Simulation summary

Calculations on Fe3NiSi [R3m, rhombohedral] with r²SCAN yield a magnetic moment of 1.60 μB per atom.
Calculations on ZnCoFe4O8 [F-43m] with r2SCAN+U yield a magnetic moment of 1.21 μB per atom. Measurements on Co0.5Zn0.5Fe2O4 (alloy, Fd-3m) find a saturation moment per atom of 0.8286 μB (nanostructure, 4 K, VSM to 10 T).
With r2SCAN+rVV10, we obtain for In2SnBi2 [C2/m] a formation energy of 0.09 eV per atom.
With r²SCAN, we obtain for LiPr4Sn8 [Pmm2, orthorhombic] a bulk modulus of 57 GPa.
With r²SCAN, we obtain for TbCr4Al8 [I4/mmm] a volume of 16.2 Å³ per atom.
Calculations on ZrTi2S [Cmc21] with r²SCAN yield a volume of 16.7 Å³ per atom.
Calculations on MnSeO3 [Pnma, orthorhombic] with r2SCAN+U yield a shear modulus of 43 GPa and a Young's modulus of 111 GPa.
Calculations on Zn2Si2As3P(210) [C2, monoclinic] with r²SCAN yield a surface energy of 0.86 J/m².